DFT results

## Ba2LaNbO6 (space group C2/m, monoclinic), uniaxial [010] strain of +2%
r2SCAN results
volume: 16.3 Å^3/atom
experiment: unstrained Ba2LaNbO6 (C2/m): volume 16.10 Å³/atom (diffraction)

## RbTlS5 (space group Cm, monoclinic)
r2SCAN results
remark: without LO-TO splitting
highest phonon wavenumber at q = 0 (without LO–TO splitting): 495 cm⁻¹